Computed values

Ta$_2$SrLi$_2$S$_7$ (space group I4/mmm), at 8 GPa by PET-OMAD-S (machine-learned potential) -> mean atomic volume 17.4 Å^3/atom
InBP$_2$ (space group P$\bar{4}$m2), +2% biaxial strain in the (001) plane by LAK -> theoretical direct band gap 0.978 eV
MoSe$_2$, ultrathin sheet by GFN1-xTB (tight binding) -> average in-plane Young's modulus of the sheet 74.26 N/m
CuAu-ordered AlInAs2 (space group P-4m2), +1.6% uniaxial strain along [110], other dimensions held by PET-OMAD-S (machine-learned potential) -> energy relative to the unstrained structure 1.639 meV atom⁻¹, uniaxial stress (+ tensile, − compressive) 1.316 GPa
Zr$_2$SrBaO$_6$ (space group Amm2), -3% biaxial strain in the (100) plane by PBEsol -> theoretical bandgap energy 3.17 eV
SiC (space group R$\bar{3}$m) by vdW-DF-C09 -> formation energy per atom 0.45 eV atom⁻¹ [experimental value: SiC (β, cubic, F-43m): formation enthalpy -65.3 kJ/mol (298 K)]
W$_2$Se$_3$Te, ultrathin sheet, -3% uniaxial strain in its plane, at right angles to a shortest lattice vector by PBEsol -> a-axis length 3.343 Å, lattice constant b 5.573 Å, average nearest-neighbour interatomic distance 2.534 Å, vertical distance between the top and bottom atoms 3.588 Å, d$_{min}$(W–first shell) 2.500 Å, maximum distance from W to its first-shell neighbors 2.703 Å
Mn$_3$Cr$_5$Nb$_2$Zr$_2$ (space group P6$_3$/mmc) by PBE -> formation energy per atom -0.07 eV atom⁻¹
AlAsS$_2$Se$_2$ (space group P$\bar{4}$), -2% uniaxial strain along [110] by PBE+D3(BJ) (remark: doubtful: the differences between the cells may be largely numerical noise or rounding) -> m$_e$* 0.74 m_e
FeSi-type RuSi, +1.2% biaxial strain in the (001) plane by PBEsol -> crystallographic density D$_x$ 8.214 g/cm^3, average nearest-neighbour interatomic distance 2.386 Å, d$_{min}$(Ru–first shell) 2.386 Å, maximum distance from Ru to its first-shell neighbors 2.893 Å, out-of-plane strain normal to (001) -1.202 % [experimental value: unstrained RuSi (FeSi type, P213): density 8.25 g/cm³]
TiP-type MoC by LDA -> near-Fermi-level density of states (DOS, window half-width ≈ 0.2 eV) 0.348 states/eV per atom
Ni$_4$LuB (space group P6/mmm) by PBE -> theoretical k-mesh bandgap (can be wider than the actual bandgap, values under 0.1 eV given as 0) 0.00 eV
hafnon (HfSiO$_4$), +2.4% uniaxial strain along [100] by PBE (remark: without LO-TO splitting) -> maximum zone-center phonon frequency (no LO-TO splitting) 968 cm^-1 [experimental value: unstrained HfSiO4 (I41/amd): highest zone-centre phonon 1018 cm⁻¹ (Raman spectroscopy)]
In7P6As (space group R3m), +1.6% biaxial strain in the (0001) plane by LAK -> theoretical direct band gap 1.226 eV
W$_3$Mo (space group Ama2) by PBE -> formation energy per atom 0.08 eV atom⁻¹
Hg$_2$ScAu (space group Fm$\bar{3}$m) by PBE -> formation energy per atom -0.32 eV atom⁻¹
BiCd$_3$NAs$_2$ (space group P$\bar{6}$m2) by r2SCAN -> mean atomic volume 26.5 Å^3/atom
WCePb$_2$S$_6$ (space group P4/mmm) by PBE (remark: doubtful) -> total magnetic moment per atom 0.10 μ_B/atom
cubic perovskite AlLaO$_3$, -0.75% biaxial strain in the (001) plane by GW (G0W0 from PBE) -> theoretical bandgap energy 4.51 eV [experimental value: unstrained AlLaO3 (R-3c): band gap 5.6 eV (single crystal, optical measurement)]
Al$_3$TiO$_6$ (space group R3) by vdW-DF-cx -> formation energy per atom -3.08 eV atom⁻¹
Ni$_2$Co$_2$GeSi$_3$ (space group Pm), -4.5% biaxial strain in the (100) plane by PBEsol -> maximum distance from Si to its first-shell neighbors 2.680 Å, out-of-plane strain normal to (100) 4.954 %
Zn$_3$Hg$_5$SSe$_7$ (space group R3m) by PBEsol -> crystallographic density D$_x$ 7.116 g/cm^3, average nearest-neighbour interatomic distance 2.531 Å, a-axis length 4.174 Å, cell length c 82.77 Å, average distance from the Hg site to its 4 nearest neighbors 2.614 Å
bct Sn (space group I4/mmm), +1.2% biaxial strain in the (110) plane by PET-OMat-S (machine-learned potential) -> energy relative to the unstrained structure 0.932 meV atom⁻¹, direction-averaged in-plane stress σ$_{ip}$ (positive for tension) 0.423 GPa
NiCoMo$_2$ (space group Pmmm), on the lattice of Fe2CoNi by LDA -> near-Fermi-level density of states (DOS, window half-width ≈ 0.2 eV) 0.615 states/eV per atom